| compound | space group | system | expt. | theory | remark | result |
|---|---|---|---|---|---|---|
| Al2TiO5 (aluminum titanate) | Pnnm | at 5 GPa | - | r2SCAN meta-GGA | doubtful | hole effective mass (harmonic mean over directions) 3.624 m0 |
| GeSi10C5 | P3m1 | at 16 GPa | - | HSE06 hybrid DFT | - | average DOS within approximately ±0.4 eV of the Fermi level 0.180 states/eV per atom |
| TaNb2Cu2Al7 intermetallic | Cm | - | - | SevenNet-0 (machine-learned potential) | - | E_form -0.3 eV atom⁻¹ |
| scandium uranium oxide (Sc6UO12) | R-3 | - | - | N12 | doubtful: it includes the strain energy of another functional's geometry | E_form -3.4 eV atom⁻¹ |
| Zr8V intermetallic | I4/mmm | - | - | MACE-MPA-0 (machine-learned potential) | - | volume per atom 22 Å^3/atom |
| ZnAl3AsSe4 | P1 | - | - | HSE06 hybrid DFT | - | theoretical VBM–CBM gap 3.3 eV |
| SrCu3Ge4O12 | Im-3 | under biaxial strain of -1% in the (001) plane | - | PET-OMat-S (machine-learned potential) | - | volume per atom 10 Å^3/atom |
| CdSnAs2 | Ama2 | +0.75% biaxial strain in the (001) plane | - | r2SCAN meta-GGA | - | maximum distance from Sn to its first-shell neighbors 2.731 angstrom; strain perpendicular to the (001) plane -0.904 % |
| HfCl4 (hafnium tetrachloride) | P2/c | under biaxial strain of +1% in the (001) plane | - | rev-vdW-DF2 | - | strain energy 0.120 meV atom⁻¹; mean in-plane normal stress in the tension-positive convention 0.204 GPa |
| C9Fe3O9Te2 | P-1 | at 1 GPa | - | rVV10 | doubtful | CBM effective mass 3.84 m0 |
| Au3Mg intermetallic | I4/mmm | - | - | HSE06 hybrid DFT | - | average DOS within approximately ±0.2 eV of the Fermi level 0.246 states/eV per atom; Fermi-surface average of vF 13.98 10⁵ m/s; Voigt–Reuss–Hill shear modulus 31.63 GPa; E_Hill 87.20 GPa; elastic stiffness coefficient c11 144.4 GPa; elastic stiffness coefficient c12 98.55 GPa |
| β-gallium selenide | - | uniaxial strain ∥ [0001]: +0.5% | unstrained GaSe (P63/mmc): volume 24.24 Å³/atom (diffraction) | r²SCAN+D3(BJ) | - | volume per atom 25 Å^3/atom |
| Ca2RuCoSn4 intermetallic | Amm2 | biaxially strained by +1.5% in the (001) plane, cell otherwise fixed | - | r2SCAN meta-GGA | - | average DOS within approximately ±0.2 eV of the Fermi level 0.491 states/eV per atom; strain energy 6.119 meV atom⁻¹; mean in-plane normal stress in the tension-positive convention 2.900 GPa |
| MgSc2GeN4 | I-42m | uniaxial strain ∥ [100]: -1.5% | - | HSE06 hybrid DFT | - | theoretical VBM–CBM gap 4.0 eV |
| lithium iron boride (LiFe2B2) | I4/mmm | - | - | DFT-LDA | - | average DOS within approximately ±0.4 eV of the Fermi level 0.567 states/eV per atom; maximum zone-centre vibrational frequency of the computational cell 780.1 cm-1; highest spin moment of any atom 1.406 μ_B; magnetocrystalline anisotropy energy (positive for an easy axis) 0.085 meV atom⁻¹; magnetocrystalline anisotropy constant K (K > 0 for an easy axis) 1.504 MJ/m³; orbital moment of the most magnetic element 0.046 μ_B |
| Na2PtF6 (sodium hexafluoroplatinate) | P-3m1 | - | - | rev-vdW-DF2 | - | hole effective mass (harmonic mean over directions) 3.410 m0 |